DFT results

With r2SCAN, we obtain for Gd2NiAu (Amm2) an average volume per atom of 22.6 Å^3/atom. With HSEsol, we obtain for PbFCl-type SrBrF an average volume per atom of 21.2 Å^3/atom. Calculations on DyPt4Pb (F-43m) with r2SCAN yield an average volume per atom of 18.6 Å^3/atom. Calculations on vaterite-type YBO3 (C2/c) with r2SCAN yield an average volume per atom of 10.9 Å^3/atom. Measurements on YBO3 (Cmcm) find a volume of 10.89 Å³/atom (diffraction). Calculations on MnSbF8 (C2/c) with r²SCAN+U yield an average volume per atom of 13.5 Å^3/atom. With r2SCAN, we obtain for TlCu(CN)2 (P21/c) an average volume per atom of 18.4 Å^3/atom. With r2SCAN, we obtain for U2Os2C (P4/mmm) (no spin) an average volume per atom of 16.6 Å^3/atom. With PBE, we obtain for TmB3O6 (R3) an average volume per atom of 8.1 Å^3/atom. Calculations on phi-AgIn2 (I4/mcm) with r2SCAN yield an average volume per atom of 22.4 Å^3/atom. Experimentally, it has a volume of 22.17 Å³/atom (diffraction). With r²SCAN+rVV10, we obtain for NaLaS2 (R-3m) an average volume per atom of 25.1 Å^3/atom. With r2SCAN, we obtain for NiCuAl (P-3m1) an average volume per atom of 11.7 Å^3/atom. Calculations on PrSbTe (I4/mmm) with PBE yield an average volume per atom of 30.8 Å^3/atom. Calculations on K2WTcO6 (P4/mmm) with r2SCAN yield an average volume per atom of 12.1 Å^3/atom. With r²SCAN+rVV10, we obtain for CsTi2ICl4 (C2/m) an average volume per atom of 29.0 Å^3/atom. Calculations on Hg4SiO4 (I41/a) with r2SCAN yield an average volume per atom of 19.9 Å^3/atom. Calculations on Cs2LiIrF6 (Fm-3m) with r2SCAN yield an average volume per atom of 15.8 Å^3/atom.